First-principles data

- Ca2YLu3O8 (Cm): r2SCAN V/N 14 Å³/atom
- monoclinic Al3As4In2P (Cm, no. 8): HSE06 V/N 24 Å³/atom
- tetragonal HfO4W (I41md, no. 109): r2SCAN V/N 12 Å³/atom
- Sc4IrBi2 (I4/mcm): r2SCAN V/N 24 Å³/atom
- triclinic Ge3PbSi4Y6 (P1, no. 1): PET-OMAD-S (machine-learned potential) V/N 21 Å³/atom
- BaScAuSe3 (P21/m): HSE06 V/N 26 Å³/atom
- monoclinic Co3Cu2Ni (Pm, no. 6): r2SCAN V/N 11 Å³/atom
- monoclinic BiBr3La2O6Sn3 (Cm, no. 8): r2SCAN V/N 20 Å³/atom
- rhombohedral Al2MgSe4 (R-3m, no. 166): r2SCAN+D3(BJ) V/N 24 Å³/atom
- monoclinic In2Se4Te4Zn5 (C2, no. 5): PBEsol V/N 27 Å³/atom
- CaC6 (R-3m): r2SCAN V/N 10 Å³/atom
- tetragonal AgBaBi (P4/nmm, no. 129): SevenNet-0 (machine-learned potential) V/N 34 Å³/atom [observed: AgBaBi (P63/mmc): volume 32.39 Å³/atom (diffraction)]
- orthorhombic BaCu2Ge6Sr (Amm2, no. 38): LDA V/N 19 Å³/atom
- tetragonal CoTaTi2 (P4/mmm, no. 123): r2SCAN V/N 15 Å³/atom
- BaAl2S4 (P4/nbm): PET-MAD-S 1.6 (machine-learned potential) V/N 26 Å³/atom
- rhombohedral magnesium gallate (MgGa2O4) (R3m, no. 160): r2SCAN V/N 10 Å³/atom
- monoclinic CoFeNi5Pd4 (Cm, no. 8): r2SCAN V/N 12 Å³/atom
- trigonal BaGa2Ge2 (P-3m1, no. 164): PBEsol V/N 25 Å³/atom
- hexagonal C2InSbV4 (P-6m2, no. 187): PET-OMAD-S (machine-learned potential) V/N 13 Å³/atom
- tetragonal NiPd4 (I4/mmm, no. 139): SevenNet-0 (machine-learned potential) V/N 15 Å³/atom
- trigonal GeO6SrTe (P312, no. 149): MACE-MPA-0 (machine-learned potential) V/N 14 Å³/atom [observed: volume 13.34 Å³/atom (diffraction)]
- LuLi2Ag3 (P-3m1): PET-OMAD-S (machine-learned potential) V/N 18 Å³/atom
- Pt4Ag (I4/m): PET-OMAD-S (machine-learned potential) V/N 15 Å³/atom
- tetragonal AlCu2LaMg (I-4m2, no. 119): r2SCAN+SOC V/N 20 Å³/atom
- monoclinic Hf6P3S5Se (Cm, no. 8): r2SCAN+D3(BJ) V/N 20 Å³/atom
- Pb5STeSe3 (Imm2): GFN1-xTB (tight binding) V/N 26 Å³/atom
- monoclinic S3SeSn2Sr2 (Cm, no. 8): PET-OMAD-S (machine-learned potential) V/N 26 Å³/atom
- tetragonal AuCaGa2Pd (P4/nmm, no. 129): PET-OMat-S (machine-learned potential) V/N 20 Å³/atom
- V2Fe (P-3m1): r2SCAN+rVV10 V/N 12 Å³/atom
- monoclinic Ca4HgMnO6 (C2/m, no. 12): MACE-MPA-0 (machine-learned potential) V/N 14 Å³/atom
- cubic GeOs (P213, no. 198): r2SCAN V/N 15 Å³/atom
- cubic CrRh3 (Pm-3m, no. 221): PBEsol V/N 13 Å³/atom